formula, symmetry, case, method, remark, result, experiment
ordered CdS0.6Se0.4, No. 160, -, revTPSS, -, hole eff. mass (directional harmonic avg.) 0.270 m_0, -
InNbS4, No. 166, at 10 GPa, GGA-PBEsol, -, a 4.214 Å; unit cell dimension c 20.94 Å; density ρ 5.197 g/cc; mean nearest-neighbour (NN) spacing 2.481 Å; minimum first-shell distance around In 2.655 Å; distance from indium to the furthest atom in its first coordination sphere 2.655 Å, -
Bi2SSeTe, No. 11, -, PBE+D3(BJ), -, density ρ 7.503 g/cc; mean nearest-neighbour (NN) spacing 2.909 Å, -
Cs2LiBiBr6, No. 225, -0.5% uniaxial strain along [111], MACE-MPA-0 (machine-learned potential), -, cell volume per atom 36.6 Å3/atom, -
ordered Sc0.75Al0.25N, No. 215, +0.75% uniaxial strain along [110], B3LYP, -, calculated lowest direct band-gap energy E_dir 4.085 eV, -
NiBrI, No. 160, +1.5% biaxial strain in the (0001) plane, PBE+D3(BJ), -, (0001) out-of-plane strain -0.954 %, -
SrNi2O3, Pmmn, -, PBE+U, -, cell volume per atom 14.1 Å3/atom, -
ScNi5, No. 191, -, GGA-PBEsol, -, calculated energy band gap 0.00 eV, -
wurtzite MgO, P63mc, -, r2SCAN meta-GGA, -, cell volume per atom 11.7 Å3/atom, MgO (Fm-3m): volume 9.34 Å³/atom (diffraction)
Cd2ZnCl6, -, "sheet, +1.2% biaxial strain in its plane", DFT-LDA, -, lowest zone-centre optic mode frequency (negative when imaginary) 42.68 cm^-1, -
RuFe, No. 166, -, SevenNet-0 (machine-learned potential), not the ground state, lowest zone-centre optic mode frequency (negative when imaginary) 52.97 cm^-1, -
Pt2SeTe3, C2/m, -, r2SCAN meta-GGA, doubtful: it includes the strain energy of another functional's geometry, ΔHf -0.42 eV atom⁻¹, -
magnesium thioaluminate, No. 62, +1.5% biaxial strain in the (010) plane, HSE06@PBE, -, calculated energy band gap 3.92 eV, "MgAl2S4 (Pnma): optical gap 4.33 eV (at 13 K, by optical absorption, on a single crystal)"
titanium tetrachloride, No. 13, on the lattice of HfCl4, vdW-DF-cx, doubtful, CBM effective mass 4.87 m_0, -
Ti3CN2, P-3m1, +1.5% biaxial strain in the (0001) plane, DFT-LDA, -, cell volume per atom 9.5 Å3/atom, -
fluorite-type tin dioxide, -, -, GGA-PBE, -, c44 8.43 GPa; Poisson's ratio from the Hill-averaged bulk and shear moduli 0.367, SnO2 (P42/mnm): Poisson's ratio 0.29 (298 K)
Mn6ZnGeC2, No. 123, -, SevenNet-l3i5 (machine-learned potential), -, ΔHf -0.13 eV atom⁻¹, -
ordered Ca0.5Sr0.5NbO3, No. 25, -, GGA-PBE, -, ΔHf -2.78 eV atom⁻¹, -
W3MoO12, P4/mmm, +1% biaxial strain in the (001) plane, GGA-PBEsol, -, cell volume per atom 14.0 Å3/atom, -
CsNiAsO4, No. 33, -, PBE+U, -, maximum local spin moment 1.800 μ_B, -
ordered Hf0.5Ti0.5O2, No. 47, -, PET-OMat-S (machine-learned potential), -, cell volume per atom 11.7 Å3/atom, -
ordered Hf0.5Zr0.5F4, No. 21, -, PBE+D3(BJ), doubtful, hole eff. mass (directional harmonic avg.) 4.814 m_0, -
ceria (CeO2), No. 225, "+1% biaxial strain in the (001) plane, other dimensions held", PBE+D3, -, strain energy Es 3.322 meV/atom; mean in-plane normal stress in the tension-positive convention 4.200 GPa, -
WGeSi, No. 107, -, GGA-PBE, doubtful: it includes the strain energy of another functional's geometry, ΔHf -0.09 eV atom⁻¹, -